As measured, the (110) surface of Rh (Fm-3m) has a work function of 4.8 eV ((110) face). The (110) surface of Rh (Fm-3m) (unreconstructed surface) was studied in PBEsol (remark: not checked against measurements), where its vacuum work function equals 4.69 eV.
Within RPBE, Pt(111) covered with two pseudomorphic monolayers of Cu (remark: the added element's arrangement is assumed) is found to have a vacuum work function of 4.22 eV.
When W (Im-3m) is measured, the work function is 4.52 eV (thermionic emitter). The (901) surface of W (Im-3m) (stepped surface with (100) terraces, unreconstructed) was studied in RPBE on rescaled PBEsol geometries (remark: not checked against measurements), where its vacuum work function equals 3.92 eV.
The (10-10) surface of HfB2 (P6/mmm) (AlB2-type structure, 16.3 Å slab, with a stepped cut in a cell of 4.69 × 4.69 Å at 96°) was studied in r2SCAN (remark: r2SCAN probably overstates the clean faces' magnetism), where its vacuum work function (the lower of its 2 distinct values) equals 5.14 eV and its vacuum work function (the higher of its 2 distinct values) equals 5.24 eV.
The (111) surface of NbC (Fm-3m) (step-cut slab, t = 15.5 Å, 2D cell parameters 6.34 Å, 6.34 Å and 60°) was studied in r2SCAN (remark: r2SCAN probably overstates the clean faces' magnetism; may depend on the slab's thickness), where its vacuum work function (the lower of its 2 distinct values) equals 4.73 eV.
In experiments on TiN (Fm-3m), the work function is 3.74 eV. The (243) surface of TiN (Fm-3m) (unreconstructed, vicinal to N-ended (111), lowest-energy edge termination in PBEsol at midway chemical potentials, whose least coordinated atom is N with 3 neighbours, with 1 fewer N atom per period than the crystal and its terraces would have) was studied in RPBE on rescaled PBEsol geometries (remark: not checked against measurements), where its vacuum work function equals 4.89 eV.
Within PBEsol, a 2D triangular Ti_15 cluster adsorbed on the (0001) facet of Ti (P6$_{3}$/mmc) (unreconstructed, monolayer-high, unfaulted stacking, 6×6 supercell, B-type step edges (triangular microfacets)) is found to have a vacuum work function of 3.69 eV.
Within PBEsol, the (4 3 -1) surface of WSi2 (C11b structure, unreconstructed, vicinal to (110), third lowest-energy edge termination in PBEsol at midway chemical potentials, whose least coordinated atom is W with 5 neighbours, with 1 fewer Si atom per period than the crystal and its terraces would have) (remark: not checked against measurements) is found to have a vacuum work function of 4.16 eV.
Within r2SCAN, the (111) surface of TaN (Fm-3m) (asymmetric Ta/N-terminated (1×1) slab, 17.8 Å thick, cut across a 1.27 Å interlayer gap and relaxed) (remark: in r2SCAN the structure is unstable, or nearly so, even before it's strained; may depend on the slab's thickness; the slab may have begun to change phase, so it may depend on the thickness; the clean faces are a reconstruction, which may need heat to form; the slab has begun to turn into another phase) is found to have a vacuum work function (on the side cut with Ta outermost) of 5.02 eV and a vacuum work function (on the side cut with N outermost) of 4.67 eV.
The (100) surface of NiGa (Pm-3m) (17.3 Å slab, with a stepped cut in a cell of 4.07 × 4.07 Å) was studied in r2SCAN (remark: r2SCAN probably overstates the clean faces' magnetism), where its vacuum work function equals 4.17 eV.
When Zn (hcp, P63/mmc) is measured, the work function is 4.3 eV. The (11-20) surface of Zn (P6$_{3}$/mmc) (15.7 Å thick slab, relaxed (1×1) surface, cleaved between atomic layers 1.30 Å apart) was studied in r2SCAN (remark: may depend on the slab's thickness), where its vacuum work function equals 4.12 eV.
In experiments on ZrN (Fm-3m), the work function is 3.9 eV. Within r2SCAN, the (110) surface of ZrN (Fm-3m) (16.2 Å thick slab, stepped cut, 4.59 × 6.49 Å surface cell) (remark: r2SCAN probably overstates the clean faces' magnetism) is found to have a vacuum work function of 2.49 eV.